According to r2SCANh, M-type hexaferrite SrFe₁₂O₁₉ has a formation energy of -1.92 eV per atom. At the HSE06 level, Sr₇Zr(BO₃)₆ (R3̄, rhombohedral) shows a computed VBM–CBM gap of 5.86 eV. According to PBEsol+DMFT at 600 K with a fixed double counting, Sm2FeGe4 (Amm2) (remark: 4f levels left out) has a proportion of states on the magnetic ions at the poorer edge of the DMFT band gap, defined as 0 if the gap is absent or set by a broad band of 0.00 %. At the HSE06 level, ilmenite AgSbO3 (R-3) shows a computed minimum direct band gap of 1.85 eV and a computed energy gap including spin-orbit interaction of 1.79 eV. When AgSbO3 (R-3) is measured, the optical gap is 2.5 eV (at room temperature, by spectroscopic ellipsometry, on a pressed pellet). When AgSbO3 (Fd-3m) is measured, the optical gap is 2.3 eV (at room temperature, by spectroscopic ellipsometry, on a polished pressed pellet). At the r2SCAN+rVV10 level, Ba₁₁Cd₆Sb₁₂ (C2/m, monoclinic) shows a volume per atom of 36.1 Å³ per atom. At the r²SCAN level, Li₅YO₄ (P2/m, monoclinic) shows a shear elastic modulus of 66 GPa and a Young's modulus E of 161 GPa. At the r²SCAN level, the (011̄2) face of HfTi₂C₃ (P3̄m1, trigonal) shows a vacuum work function of 4.41 eV. At the diffusion Monte Carlo on cohesion (with LDA's fixed nodes) level, Cs3Sb2I9 (P63/mmc) shows an E_coh (DMC) of 2.38 eV per atom.